First-principles data

trigonal Mg4HfSiO8 [P3m1, No. 156]; rSCAN; calculated smallest direct gap: 5.019 eV
AgAlSiTe4 [I-4], +2.4% uniaxial strain along [001]; B1WC; calculated band gap: 1.85 eV
MnPd5Si [P4/mmm], +2.4% biaxial strain in the (001) plane; DFT-PBEsol; strain normal to the (001) plane: -2.577 %
monoclinic Mg3SnSi2O8 [C2/m, No. 12], -1% (100) biaxial strain; PBEsol+D3; calculated smallest direct gap: 2.493 eV
monoclinic AgAlSe2O8 [C2/m, No. 12]; sX-LDA; calculated band gap: 4.44 eV
hexagonal titanium(II) sulfide (TiS) [P-6m2, No. 187]; PBEsol+DMFT; largest lasting moment of a d shell in the paramagnet: 0.000 μB; largest instantaneous moment of a d shell: 1.579 μB; mass enhancement of the quasiparticles: 1.177
tetragonal ordered HfTaTe0.25Se0.75 [I4mm, No. 107]; r2SCAN+D3(BJ); bulk modulus: 68 GPa
PtBiSn6 [R-3]; DFT-PBEsol; density: 8.711 g/cm³; mean distance to the nearest neighbour: 2.733 Å; lattice constant a: 6.925 Å; lattice constant c: 15.37 Å; mean distance from the Bi site to its 6 nearest neighbours: 3.111 Å
hexagonal PbTiTeO6 [P-6c2, No. 188]; DFT-PBEsol; lowest optical phonon at the zone centre (negative if imaginary): 57.69 cm⁻¹; mean electronic relative permittivity: 5.178; long-wavelength refractive index (mean over directions): 2.276
hexagonal ScAl2Ga6 [P6/mmm, No. 191]; DFT-PBEsol (remark: doubtful: the k-mesh, or the interpolation on it, may be too coarse); density of states within about 0.2 eV of the Fermi level: 0.406 states/eV per atom
triclinic C18H4Cl4As4S4 [P-1, No. 2], uniaxially strained by -3% along [001]; PET-OMat-S+D3(BJ) (machine-learned potential); volume: 15.4 Å³ per atom
NaHSe [P4mm]; N12 (remark: doubtful: it includes the strain energy of another functional's geometry); energy of formation: -0.44 eV per atom [experiment: NaHSe (II, R-3m): formation enthalpy = -116.3 kJ/mol]
CoPt4Cu3 [P3m1]; EAM (force field); volume: 13.0 Å³ per atom
monoclinic Ge4Si5C3 [Pm, No. 6], at 8 gigapascals; hybrid DFT (HSE06); volume: 14.9 Å³ per atom
orthorhombic carbon disulphide (CS2) [Pbcn, No. 60]; DD-r2SCANH; calculated band gap: 5.63 eV
monoclinic Fe10InSn [C2/m, No. 12]; SevenNet-l3i5 (machine-learned potential); volume: 13.2 Å³ per atom
rhombohedral In4Ga3P6Sb [R3m, No. 160]; SevenNet-l3i5 (machine-learned potential); energy of formation: -0.24 eV per atom
hexagonal PtNi7 [P-6m2, No. 187], +1.2% (0001) biaxial strain; hybrid DFT (HSE06) (remark: doubtful: the cells may be in different spin or electronic states, so their differences needn't come from the stated change); net moment: 0.77 μB per atom
tetragonal TaMoN [P4/nmm, No. 129]; DFT-PBEsol; volume: 12.2 Å³ per atom [experiment: volume = 12.34 Å³/atom (diffraction)]
trigonal ordered Cs0.5K0.5Te0.5Se0.5 [P3m1, No. 156]; hybrid DFT (HSE06); lattice constant a: 5.585 Å; lattice constant c: 6.697 Å; density: 3.475 g/cm³; mean distance to the nearest neighbour: 3.090 Å; shortest distance from Te to its first shell of neighbours: 2.587 Å; longest distance from Te to its first shell of neighbours: 2.587 Å
H2TeNF5 [P21]; rev-vdW-DF2; energy of formation: -1.41 eV per atom
rhombohedral ordered Ba0.25Sr0.5Ca0.25Zr0.5Ti0.5O3 [R3m, No. 160]; DFT-PBEsol; volume: 13.1 Å³ per atom
tetragonal MnNi2Co [I4/mmm, No. 139]; RPA@PBEsol (remark: doubtful: it includes the strain energy of another functional's geometry); energy of formation: 0.01 eV per atom
tetragonal Pt2Pd3 [I4/mmm, No. 139]; MACE-MPA-0 (machine-learned potential); bulk modulus: 192 GPa
monoclinic Bi2ScS4Cl [C2/m, No. 12]; PET-OMAD-S (machine-learned potential); volume: 22.2 Å³ per atom
rhombohedral CuSc4MnSe8 [R3m, No. 160]; hybrid DFT (HSE06); calculated band gap: 0.00 eV
tetragonal Ti5Se4 [I4/m, No. 87], at 5 gigapascals; SOGGA; density of states within about 0.2 eV of the Fermi level: 0.655 states/eV per atom
monoclinic Ge3As2Sb [C2/m, No. 12]; optPBE-vdW; volume: 26.6 Å³ per atom
tetragonal InGa2 [I4/mmm, No. 139], +3% (001) biaxial strain; BEEF-vdW; calculated band gap: 0.00 eV
MgPdAu6 [I4/mmm]; TPSS; volume: 17.0 Å³ per atom
tetragonal MgB2GeN4 [I-42m, No. 121]; PET-MAD-S 1.6 (machine-learned potential); volume: 8.5 Å³ per atom
SrAg2Sn2 [P4/nmm]; PET-MAD-S 1.6 (machine-learned potential); energy of formation: -0.36 eV per atom